Compound & Space group & Case & Theory & Remark & Result & expt. \\
\hline
Cd2 Mg2 S5 Zn1 & Imm2 & - & HLE17 & - & m$_h$* (harmonic average over directions) 0.778 m_0 & - \\
As1 Ca1 N1 Zn1 & P4/nmm & - & DFT-HSE06 & - & density of electronic states g(E) within roughly 0.2 eV on either side of the Fermi level 0.092 states/eV per atom & - \\
Cd1 N2 Si1 & I$\bar{4}$2d & under an applied pressure of 5 GPa & DFT-PBEsol & without LO-TO splitting & ω$_{max}$(Γ) 922 cm-1 & - \\
ordered BeS$_{0.5}$Se$_{0.5}$ & I$\bar{4}$2d & - & DFT-PBEsol & doubtful & electron band mass 0.35 m_0 & - \\
Al5 As4 In2 P3 & R3m & -3% axial strain in the [0001] direction & r2SCAN+D4 & - & E$_{strained}$ − E$_{unstrained}$ 8.938 meV atom⁻¹; uniaxial stress σ (positive in tension) -4.097 GPa & - \\
C2 Li1 Lu1 O6 & R$\bar{3}$ & +1.6% axial strain in the [0001] direction & DFT-PBEsol & - & ε(0) 12.2 & - \\
Co1 In1 Sc2 & P4/mmm & (100) plane strained biaxially by -1.5% & HISS & without LO-TO splitting & ω$_{max}$(Γ) 278 cm-1 & - \\
Be1 Cd1 Ge1 O1 S3 & P1 & (010) plane strained biaxially by +1% & DD-RSH-CAM & - & calculated band-gap energy 3.53 eV & - \\
VCuAl & P4/nmm & - & r2SCAN+SOC & - & calculated band-gap energy 0.00 eV & - \\
FeB-type HfSi & Pnma & - & DFT-r2SCAN & - & length of lattice vector a 6.860 Å; cell length b 3.771 Å; lattice parameter c 5.222 Å; density ρ 10.16 g cm⁻³; mean nearest-neighbour distance 2.576 Å; closest interatomic contact involving hafnium 2.700 Å & a = 6.889, b = 3.772, c = 5.223 Å (diffraction, on the paper's own axes), density 10.27 g/cm³ (FeB type) \\
B19 MoRh & Pmma & -1.2% axial strain in the [010] direction & DFT-PBEsol & - & density of electronic states g(E) within roughly 0.2 eV on either side of the Fermi level 0.768 states/eV per atom; mean Fermi speed 5.232 10⁵ m/s; E$_{strained}$ − E$_{unstrained}$ 3.430 meV atom⁻¹; uniaxial stress σ (positive in tension) -6.390 GPa & - \\
MgPdGa & P-6m2 & - & PET-OMat-S (machine-learned potential) & without LO-TO splitting & ω$_{max}$(Γ) 227 cm-1 & - \\